When TiCuAl (I4mm, tetragonal) is calculated with DFT-PBEsol (remark: without LO-TO splitting), the ω<sub>max</sub>(Γ) is 305 cm⁻¹.
We ran SevenNet-0 (machine-learned potential) on Y<sub>2</sub>Si<sub>3</sub>P<sub>4</sub>O<sub>3</sub> (P-42<sub>1</sub>m, tetragonal) (remark: without LO-TO splitting) and found that its ω<sub>max</sub>(Γ) is 759 cm⁻¹.
We ran DFT-PBEsol on otavite (cadmium carbonate) (R-3c, rhombohedral) (+3% biaxial strain in the (0001) plane) (remark: without LO-TO splitting) and found that its ω<sub>max</sub>(Γ) is 1370 cm⁻¹. When unstrained CdCO3 (R-3c) is measured, the highest zone-centre phonon is 1393 cm⁻¹ (powder, Raman at ambient conditions).
When 1T-platinum diselenide (+3% biaxial strain in the (0001) plane) is calculated with r2SCAN+D3(BJ) (remark: without LO-TO splitting), the ω<sub>max</sub>(Γ) is 219 cm⁻¹.
When Li<sub>6</sub>O<sub>2</sub>ClBr (P4/mmm, tetragonal) (-1% biaxial strain in the (001) plane) is calculated with DFT-PBEsol (remark: without LO-TO splitting), the ω<sub>max</sub>(Γ) is 554 cm⁻¹.
When TiSe2O6 (P21/c) (+3% biaxial strain in the (100) plane, other dimensions held) is calculated with DFT-PBE (remark: without LO-TO splitting), the ω<sub>max</sub>(Γ) is 849 cm⁻¹.
We ran DFT-PBE on cupric oxide (P4<sub>2</sub>/mmc, tetragonal) (remark: without LO-TO splitting) and found that its ω<sub>max</sub>(Γ) is 521 cm⁻¹. When CuO (monoclinic (tenorite), C2/c) is measured, the highest zone-centre phonon is 625 cm⁻¹ (powder, 300 K, Raman spectroscopy).
We ran PET-MAD-S 1.6 (machine-learned potential) on ZrSi5N8 (Pm) (remark: without LO-TO splitting) and found that its ω<sub>max</sub>(Γ) is 1129 cm⁻¹.
We ran PBE+D3(BJ) on InGaSeTe (R3m, rhombohedral) (remark: without LO-TO splitting) and found that its ω<sub>max</sub>(Γ) is 247 cm⁻¹.
We ran PET-OMat-S (machine-learned potential) on Ta<sub>2</sub>WRu (P4/mmm, tetragonal) (+3% uniaxial strain along [110]) (remark: without LO-TO splitting) and found that its ω<sub>max</sub>(Γ) is 206 cm⁻¹.
We ran DFT-PBEsol on La2ScAlO6 (R-3) (+1.6% biaxial strain in the (0001) plane) (remark: without LO-TO splitting) and found that its ω<sub>max</sub>(Γ) is 691 cm⁻¹.
We ran DFT (r2SCAN) on a nanosheet of molybdenum ditelluride (+0.8% uniaxial strain in its plane, at right angles to a shortest lattice vector) (remark: without LO-TO splitting) and found that its ω<sub>max</sub>(Γ) is 292 cm⁻¹.